Calculated properties

crystal; symmetry; method; atomic volume [A^3/atom]; measured
Ca2Ir2Si; C2/c; GGA-PBE; 21; volume 20.21 Å³/atom (diffraction)
ZrI3; Pnnm; r2SCAN+D4; 36; ZrI3 (P63/mcm): volume 37.78 Å³/atom (diffraction)
Ca2Pt3Ga; R-3m; r²SCAN; 18; -
Y2CuTiO6; P-6m2; r2SCAN+U; 13; -
Zr5Pt3B; P63/mcm; r²SCAN; 18; -
michenerite (BiPdTe); -; GGA-PBE; 26; -
PdNb2S6; C2/m; r2SCAN+rVV10; 19; -
Na2BaSn; P63/mmc; r2SCAN+rVV10; 37; -
LiLu5S8; C2/m; r²SCAN; 23; -
KTa(AsO4)2; P-3m1; r²SCAN; 16; -
SBr2; Pnn2; r2SCAN+D4; 31; -
galena (PbS); -; r2SCAN+rVV10; 26; volume 26.06 Å³/atom (250 K, diffraction)